DFT results

Within PET-OMat-S (machine-learned potential), CrKO2 (space group C2/m) (biaxial ε∥ = -2%, (100) plane) is found to have a volume of 12.3 Å³ per atom. Experiment gives unstrained CrKO2 (R-3m) a volume of 11.97 Å³/atom (diffraction).
InNiAuMn (space group F-43m) (shear strain of +3.38% between the [110] and [001] directions) was studied in vdW-DF, where its density of states within about 0.2 eV of the Fermi level equals 0.568 states/eV per atom, its mean Fermi velocity equals 5.712 10⁵ m/s, its spin polarisation near the Fermi level equals -31.29 % and its largest spin moment on one atom equals 3.692 μB.
CuNiIr (space group P3m1) was studied in DFT-LDA, where its magnetic moment equals 0.20 μB per atom.
Within DFT (PBEsol), a freestanding sheet of AgBP2S6 (strained +1.5% along both in-plane axes) is found to have an ionization energy of 5.82 eV.